With PBE, we obtain for YScIn2N4 (P4mm, No. 99) (remark: doubtful: it includes the strain energy of another functional's geometry) an enthalpy of formation of -0.91 eV/atom.

Calculations on TiAg (P4/nmm, No. 129) with BLYP+SOC (remark: doubtful: it includes the strain energy of another functional's geometry) yield an enthalpy of formation of 0.03 eV/atom. Measurements on it find a formation enthalpy of -3.199 kJ/mol (powder, direct synthesis calorimetry).

Calculations on ordered AlSb0.5P0.5 (R-3m, No. 166) with RPBE yield an enthalpy of formation of -0.13 eV/atom.

Calculations on MgInAlO4 (R3m, No. 160) with PBEsol yield an enthalpy of formation of -2.48 eV/atom.

With r2SCAN, we obtain for Na2In (I4/mcm, No. 140) an enthalpy of formation of -0.13 eV/atom.

Calculations on LaPd2Ga2 (I4/mmm, No. 139) with r2SCAN yield an enthalpy of formation of -0.84 eV/atom.

With PET-OMAD-S (machine-learned potential), we obtain for L10 NbIr an enthalpy of formation of -0.52 eV/atom.

With r2SCAN, we obtain for RbLuS2 (R-3m, No. 166) (remark: doubtful: it includes the strain energy of another functional's geometry) an enthalpy of formation of -2.11 eV/atom.

With TPSS, we obtain for ordered Hf0.25Ti0.75H2 (I4/mmm, No. 139) (remark: doubtful: it includes the strain energy of another functional's geometry) an enthalpy of formation of -0.55 eV/atom.

Calculations on ScAlNAs (P3m1, No. 156) with PBEsol yield an enthalpy of formation of -1.04 eV/atom.

Calculations on TiTaMo2 (Fm-3m, No. 225) with PET-MAD-S 1.6 (machine-learned potential) yield an enthalpy of formation of -0.15 eV/atom.

Calculations on ordered Hf0.5Ti0.5GeSi (F222, No. 22) with r2SCAN yield an enthalpy of formation of -0.42 eV/atom.